{"formula": "Li₈TiS₆", "sg": "P6₃cm, No. 185", "case": "temperature: 300, mass of: Li, mass: 23.0", "xc": "Boltzmann equation in r²SCAN, with Li's mass set to 23", "wave-like tunneling fraction of the lattice thermal conductivity at 300 K from the Boltzmann transport equation in r2SCAN with the mass of one element altered [%]": 14.62, "four-phonon scattering fraction for heat-carrying modes at 300 K from the Boltzmann transport equation with r2SCAN and an altered atomic mass for one element [%]": 7.4, "phonon MFP at 50% κL accumulation at 300 K from the r2SCAN BTE with the atomic mass of one element modified [nm]": 30.5, "κL along a at 300 K (BTE, r2SCAN, one element's mass modified) [W/(m·K)]": 2.34, "phonon thermal conductivity along the b axis at T = 300 K from r²SCAN Boltzmann transport calculations with the mass of one atomic species modified [W/(m·K)]": 2.34, "κph ∥ c (300 K, phonon BTE, DFT-r2SCAN, modified mass for one element) [W/(m·K)]": 2.34}
{"formula": "Mg₈ZnN₆", "sg": "P6₃/mcm, No. 193", "xc": "derived from AMSET without the carriers' screening of phonons (r²SCAN's bands fitted to HSE06's, with spin-orbit coupling), and from the phonons' Boltzmann equation (r²SCAN)", "n-type zT_max at 600 K with κ_lat extrapolated from 300 K": 0.0412}
{"formula": "Ti2NbSn", "sg": "Fm-3m", "case": "(210) surface", "xc": "r²SCAN", "surface formation energy [J/m2]": 1.98}
{"formula": "MgHfN₂", "sg": "I4₁/amd, No. 141", "xc": "Boltzmann equation in the hybrid HSE06", "ratio of coherences' conductivity κC to total lattice thermal conductivity at 300 K (Boltzmann equation, HSE06) [%]": 1.96, "ratio of maximum to minimum directional lattice thermal conductivity at 300 K from the Boltzmann transport equation with HSE06": 1.16, "HSE06-BTE phonon thermal conductivity at 300 K, minimised over all directions [W/(m·K)]": 13.86, "avg. phonon linewidth/frequency (300 K, BTE, HSE06) [%]": 1.59, "average lattice thermal conductivity at 300 K (HSE06) [W/(m·K)]": 15.3}
{"formula": "spinel CuIn₅S₈", "xc": "ensemble Monte Carlo (on r²SCAN's valleys corrected by HSE06)", "relative decrease in electron velocity between the peak-velocity field and twice that field [%]": 29, "peak electron drift velocity [10⁷ cm/s]": 1.90, "field required for 90% of maximum electron velocity [kV/cm]": 33, "Monte Carlo electron mobility along the field [cm² V⁻¹ s⁻¹]": 820, "field strength at which the electron drift velocity vd peaks [kV/cm]": 46, "average electron energy at 100 kV/cm [eV]": 0.755}
{"formula": "Zn2Sn2As3P", "sg": "C2", "xc": "G₀W₀@r²SCAN (with r²SCAN's spin-orbit coupling added)", "calculated min. direct gap (G0W0, incl. SOC) [eV]": 0.89, "calculated Eg,dir − Eg (G0W0+SOC) [eV]": 0.00}
{"formula": "Nb3As", "sg": "Pm-3n", "xc": "r²SCAN", "line resistivity at 8 nm linewidth and 300 K (square cross-section, r2SCAN with any spin-orbit coupling correction) [μΩ·cm]": 94.2, "Drude relaxation time at 300 K (r2SCAN, with any spin-orbit correction) [fs]": 10.2, "phonon-limited resistivity at 77 K from the Ziman formula (r2SCAN, including any spin-orbit correction) [μΩ·cm]": 8.72, "ħω_p (r2SCAN, incl. any SOC correction) [eV]": 2.65, "(1/ρ)(dρ/dT) of the phonon-limited resistivity at 300 K in r2SCAN with any SOC correction [% per K]": 0.372, "ratio of worst-direction to best-direction resistivity in r2SCAN, after any SOC correction": 1.00}
{"formula": "CuV2O6", "sg": "P-1", "xc": "HSE", "calculated Eg [eV]": 3.50}
{"formula": "PmAg3Te3", "sg": "R-3", "xc": "HSE", "D_calc [g cm⁻³]": 7.04, "energy relative to competing phases [meV per atom]": -22}
{"formula": "ScZr₄Te₈", "sg": "C2/m, No. 12", "xc": "r²SCAN, from the Fermi surface", "directionally averaged Drude plasma energy [eV]": 2.31}
{"formula": "Na3AlF6", "sg": "P21/c", "xc": "r²SCAN", "E_form [eV atom⁻¹]": -3.40, "measured": "formation enthalpy = -3312 kJ/mol (298 K, Kubaschewski's thermochemical tables)"}
{"formula": "Ag2BeSnS4", "sg": "I-42m", "xc": "AMSET without the carriers' screening of phonons (r²SCAN's bands fitted to HSE06's, with spin-orbit coupling)", "POP share of the total electron scattering rate at 600 K (pure crystal) [%]": 96, "AMSET n-type PF_best/PF_worst at 600 K and the optimal doping for the best axis": 2.1, "AMSET power factor at 600 K and optimal electron doping along the most favourable axis [μW/(cm K²)]": 5.6, "AMSET n-type conductivity at 600 K for n = 10¹⁹ cm⁻³ [S/cm]": 89, "electron mobility at n = 10¹⁹ cm⁻³ and 600 K (AMSET) [cm² V⁻¹ s⁻¹]": 55}
{"formula": "LaGdO2", "sg": "R-3m", "case": "temperature: 300, mass of: O, mass: 48.0", "xc": "Boltzmann equation in the hybrid HSE06, with O's mass set to 48", "average phonon linewidth-to-frequency ratio at 300 K from the HSE06 Boltzmann transport equation with the mass of one element altered [%]": 0.65, "relative coherence contribution to the lattice thermal conductivity at 300 K (BTE, HSE06, mass of one element modified) [%]": 0.46, "relative contribution of four-phonon processes to the scattering of heat-carrying modes at 300 K, from the HSE06 Boltzmann transport equation with the atomic mass of one element modified [%]": 6.5, "MFP above which phonons carry half of the heat at 300 K (HSE06 Boltzmann transport, mass of one element altered) [nm]": 32.1}
{"formula": "Ti₃Al₂O(210) surface", "sg": "P4₁32, No. 213", "xc": "r²SCAN", "surface formation energy [J/m2]": 2.14}
{"formula": "chalcopyrite CuAlTe₂", "xc": "r²SCANh", "calculated direct band gap [eV]": 2.29, "calculated Eg (with SOC) [eV]": 2.12, "D_calc [g cm⁻³]": 5.25, "energy relative to competing phases [meV per atom]": -58, "measured": "band gap = 2.06 eV, density = 5.5 g/cm³ (chalcopyrite)"}
{"formula": "Li₂CeP₂", "sg": "P3̄m1, No. 164", "case": "element: P, hole: whole", "xc": "r²SCAN, with a whole hole", "position of the first maximum in the first derivative of the full-core-hole P K-edge XAS spectrum [eV]": 2141.2, "position of the lowest-energy peak in the phosphorus K-edge X-ray absorption spectrum calculated with a full 1s core hole [eV]": 2141.8, "P K-edge XANES first-peak cross section (full core hole) [Mb]": 0.07, "photon energy of the most intense P 1s NEXAFS resonance with a full core hole [eV]": 2149.7}